{"formula": "InNiPdCd", "sg": "F4̄3m", "case": "on the lattice of MgPdNiIn", "xc": "SOGGA11", "density of states within about 0.2 eV of the Fermi level [states/eV per atom]": 0.511, "mean Fermi velocity [10⁵ m/s]": 7.174, "largest spin moment on one atom [μB]": 0.000}
{"formula": "Ga₂Ag₂Sc", "sg": "I4/mmm", "case": "on the lattice of YAg2Ga2", "xc": "GGA-PBEsol", "density of states within about 0.2 eV of the Fermi level [states/eV per atom]": 0.579}
{"formula": "ZnFeCo₂", "sg": "P4/mmm", "xc": "BLYP", "density of states within about 0.2 eV of the Fermi level [states/eV per atom]": 0.979, "mean Fermi velocity [10⁵ m/s]": 2.136, "spin polarisation near the Fermi level [%]": -58.56, "largest spin moment on one atom [μB]": 2.734}
{"formula": "CaZnGa2Al", "sg": "I-4m2", "case": "+3% biaxial strain in the (001) plane, other dimensions held", "xc": "HISS", "density of states within about 0.2 eV of the Fermi level [states/eV per atom]": 0.184, "energy relative to the unstrained cell [meV/atom]": 16.35, "mean in-plane stress, positive in tension [GPa]": 4.184}
{"formula": "Heusler AlNi₂Ta", "xc": "r2SCAN+SOC", "density of states within about 0.2 eV of the Fermi level [states/eV per atom]": 0.562}
{"formula": "In₂La₃", "sg": "Immm", "case": "-3.6% biaxial strain in the (010) plane, other dimensions held", "xc": "WC", "density of states within about 0.2 eV of the Fermi level [states/eV per atom]": 0.871}
{"formula": "fcc Ag", "case": "+3% biaxial strain in the (111) plane", "xc": "optB88-vdW", "density of states within about 0.2 eV of the Fermi level [states/eV per atom]": 0.270, "mean Fermi velocity [10⁵ m/s]": 14.34, "Drude plasma energy (mean over directions) [eV]": 9.012, "Drude plasma energy (in the basal plane) [eV]": 8.954, "Drude plasma energy (along c) [eV]": 9.127, "resistivity times mean free path, ρλ (mean over directions) [10⁻¹⁶ Ω m²]": 8.878, "measured": "unstrained Ag (Fm-3m): plasma energy = 8.9 eV (Drude fit to optical data), plasma energy = 9.2 eV (Drude plasma energy), plasma energy = 8.81 eV"}
{"formula": "Ga₂Al₃PBi₄", "sg": "R3m", "xc": "PBEsol+D3(BJ)", "density of states within about 0.2 eV of the Fermi level [states/eV per atom]": 0.073}
{"formula": "GaBNSb", "sg": "P3m1", "case": "+1.2% biaxial strain in the (0001) plane", "xc": "r²SCAN", "density of states within about 0.2 eV of the Fermi level [states/eV per atom]": 0.116, "resistivity times mean free path, ρλ (mean over directions) [10⁻¹⁶ Ω m²]": 42.33, "resistivity times mean free path, ρλ (in the basal plane) [10⁻¹⁶ Ω m²]": 33.83, "energy relative to the unstrained cell [meV/atom]": 3.801, "mean in-plane stress, positive in tension [GPa]": 3.246}
{"formula": "Sc₂SeP", "sg": "P6₃/mmc", "xc": "WC", "density of states within about 0.2 eV of the Fermi level [states/eV per atom]": 0.457}
{"formula": "SnGe₃", "sg": "P4̄m2", "case": "+1% biaxial strain in the (001) plane, other dimensions held", "xc": "LDA", "density of states within about 0.2 eV of the Fermi level [states/eV per atom]": 0.075, "energy relative to the unstrained cell [meV/atom]": 2.251, "mean in-plane stress, positive in tension [GPa]": 1.321}
{"formula": "Co₂Gd₂Si₅Ge", "sg": "Amm2", "xc": "optB88-vdW+U", "density of states within about 0.2 eV of the Fermi level [states/eV per atom]": 0.300, "spin polarisation near the Fermi level [%]": 3.21, "largest spin moment on one atom [μB]": 6.880}
{"formula": "ZnAu₂Cd₃", "sg": "P4/mmm", "xc": "v2-sregTM", "density of states within about 0.2 eV of the Fermi level [states/eV per atom]": 0.287}
{"formula": "Mo₃V₄Hf", "sg": "P4/mmm", "xc": "GGA-PBEsol", "density of states within about 0.2 eV of the Fermi level [states/eV per atom]": 1.224}
{"formula": "CdNb₂C", "sg": "P6₃/mmc", "xc": "r²SCAN", "density of states within about 0.2 eV of the Fermi level [states/eV per atom]": 0.390}
{"formula": "Pd₂Co₂Sr₃BaN₂", "sg": "Fmmm", "xc": "r²SCAN", "density of states within about 0.2 eV of the Fermi level [states/eV per atom]": 0.401}
{"formula": "LiCu3", "sg": "Pm-3m", "case": "+1.2% shear strain between [110] and [001]", "xc": "WC", "density of states within about 0.2 eV of the Fermi level [states/eV per atom]": 0.347}
{"formula": "AuMoV₂", "sg": "P4/nmm", "xc": "GGA-PBEsol", "density of states within about 0.2 eV of the Fermi level [states/eV per atom]": 0.773, "shear modulus (Hill average) [GPa]": 72.72, "Young's modulus (Hill average) [GPa]": 195.9, "elastic constant C11 [GPa]": 340.3, "elastic constant C12 [GPa]": 151.1, "elastic constant C13 [GPa]": 163.8}
{"formula": "In₃BN₂P₂", "sg": "P4̄m2", "case": "+1.5% biaxial strain in the (001) plane", "xc": "GGA-PBEsol", "density of states within about 0.2 eV of the Fermi level [states/eV per atom]": 0.107, "energy relative to the unstrained cell [meV/atom]": 3.410, "mean in-plane stress, positive in tension [GPa]": 2.181}
{"formula": "Sn₂AlMgBa", "sg": "I4̄m2", "case": "+0.75% shear strain between [001] and [100]", "xc": "HSE06", "density of states within about 0.2 eV of the Fermi level [states/eV per atom]": 0.387, "energy relative to the unstrained cell [meV/atom]": 0.095, "shear stress [GPa]": 0.142}
{"formula": "TaWSi₂", "sg": "P6̄m2", "case": "on the lattice of WMoSi2", "xc": "HSE06", "density of states within about 0.2 eV of the Fermi level [states/eV per atom]": 0.426, "mean Fermi velocity [10⁵ m/s]": 5.646}
{"formula": "AlZr₂C MAX phase", "xc": "LDA", "density of states within about 0.2 eV of the Fermi level [states/eV per atom]": 0.346}
{"formula": "La4SnSe3", "sg": "I4/mmm", "xc": "GGA-PBEsol", "density of states within about 0.2 eV of the Fermi level [states/eV per atom]": 0.454, "shear modulus (Hill average) [GPa]": 35.24, "Young's modulus (Hill average) [GPa]": 90.06, "elastic constant C11 [GPa]": 167.0, "elastic constant C12 [GPa]": 16.45, "elastic constant C13 [GPa]": 16.78}
{"formula": "NiNb₃", "sg": "Pm3̄n", "xc": "r2SCAN+rVV10", "density of states within about 0.2 eV of the Fermi level [states/eV per atom]": 1.065}